Computed values

1. Li4NiN2 [Immm, No. 71]: PET-OMat-S (machine-learned potential) (remark: not the ground state; without LO-TO splitting) highest-frequency Γ mode without LO–TO splitting 739 cm⁻¹
2. MgAg2SnTe3Se [Ama2]: PBEsol formation energy -0.29 eV atom⁻¹
3. SrPtO3 [P6322, No. 182]: r2SCAN harmonic mean of the directional hole effective masses 2.214 m0
4. ZrTiN2 [C2]: SevenNet-0 (machine-learned potential) formation energy -1.71 eV atom⁻¹
5. TiV2NbO8 [P2/m, No. 10], P = 2.5 GPa: r2SCAN+SOC magnetization M 0.25 μB/atom
6. Ga2Al4P5As [P3m1, No. 156], ε_biax = -4.5% in the (0001) plane: PBEsol calculated direct band gap 1.749 eV
7. MnN2Se2 [C2/m, No. 12], 120° spin spiral: HSE06 maximum local spin moment 3.529 μB
8. ordered Hf0.2Zr0.8Zn [P4/mmm, No. 123], -0.8% [100] uniaxial strain: HSE06 cell volume per atom 18.4 Å^3/atom
9. CaAt2 [P-3m1, No. 164]: r2SCAN+D3(BJ) formation energy -1.87 eV atom⁻¹
10. CdZn3SeTe3 [Amm2, No. 38]: PET-OMat-S (machine-learned potential) (remark: without LO-TO splitting) highest-frequency Γ mode without LO–TO splitting 167 cm⁻¹
11. Zn6Si2NF [Fm-3m]: PET-MAD-S 1.6 (machine-learned potential) (remark: without LO-TO splitting) highest-frequency Γ mode without LO–TO splitting 388 cm⁻¹
12. Zr6AlGaP [P-6]: HSEsol cell volume per atom 19.7 Å^3/atom
13. ScSnBr5 [Immm, No. 71]: PET-MAD-S 1.6 (machine-learned potential) lowest Γ-point phonon frequency excluding acoustic modes (imaginary reported as negative) -60.50 cm⁻¹
14. FeAgO4 [I-4, No. 82], (100) biaxial strain, ε∥ = +1.6%, ε⊥ = 0: HSE06 magnetization M 0.17 μB/atom
15. TiCu2Pt [P4/mmm, No. 123]: r2SCAN-L magnetization M 0.22 μB/atom
16. AuSb2 [Fm-3m]: PBEsol lowest Γ-point phonon frequency excluding acoustic modes (imaginary reported as negative) 85.45 cm⁻¹
17. BeHg3STe3 [Pmm2, No. 25]: HSE06 (remark: doubtful) calculated direct band gap 0.452 eV
18. MnPtCu2 [P4/mmm, No. 123]: PBEsol formation energy -0.13 eV atom⁻¹
19. Na2ZnSnSe4 [I-42m, No. 121], P = 2 GPa: revTPSS harmonic mean of the directional hole effective masses 0.569 m0
20. NaCl-type GaTe, P = 2 GPa: HSE06 cell volume per atom 24.3 Å^3/atom; vs expt.: GaTe (C2/m) at ambient pressure: volume 29.94 Å³/atom (diffraction)
21. MoO3-II [P21/m]: r2SCAN calculated bandgap energy 2.26 eV; vs expt.: MoO3 (orthorhombic alpha-MoO3, Pnma): band gap 3.2 eV
22. MnRu2Ga [R-3m, No. 166], (10-10) biaxial strain, ε∥ = +1.5%, ε⊥ = 0: r2SCAN (remark: doubtful) E_strain 9.817 meV atom⁻¹
23. Mg2Pd6B [Fm-3m, No. 225]: MS-PBEl cell volume per atom 14.5 Å^3/atom
24. C18H10Cl2O2S2 [P-1, No. 2], -0.75% [100] uniaxial strain: DD-PBE0 calculated direct band gap 2.922 eV; vs expt.: unstrained C18H10Cl2O2S2 (P-1): optical gap 2.08 eV (295 K, optical spectroscopy)
25. ScAgNiGa [P-3m1]: PBEsol formation energy -0.43 eV atom⁻¹
26. C16H22Br6F2As2Sn [P-1]: HSE06+D3(BJ) cell volume per atom 13.5 Å^3/atom
27. Ti3Pt [Cmcm, No. 63]: PBEsol mass density 8.600 g cm⁻³, average distance from each atom to its closest neighbor 2.598 Å, unit cell dimension a 2.948 Å, lattice parameter b 10.09 Å, length of lattice vector c 8.792 Å, Ti-site bond distance averaged over the first neighbor shell 2.864 Å
28. AgNaIn2Te4 [I-42m, No. 121], at the lattice parameters of AgCuIn2Te4: M06-HF photon energy at which the absorption coefficient reaches 10 μm⁻¹ 6.185 eV, 589 nm reflectivity 12.31 %, 589 nm refractive index 2.081, extinction coefficient k at 589 nm 0.000, 193 nm refractive index 2.734, extinction coefficient k at 193 nm 0.236
29. TbPtAs [F-43m, No. 216]: r2SCAN cell volume per atom 21.8 Å^3/atom
30. CdGa2SiO6 [R3, No. 146]: PBEsol calculated bandgap energy 2.16 eV
31. Ti2Si2MoC5 [P3m1]: LDA (remark: doubtful: it includes the strain energy of another functional's geometry) formation energy 0.07 eV atom⁻¹
32. C10H4Br4N2 [Cc], at 2 GPa: LDA calculated bandgap energy 2.88 eV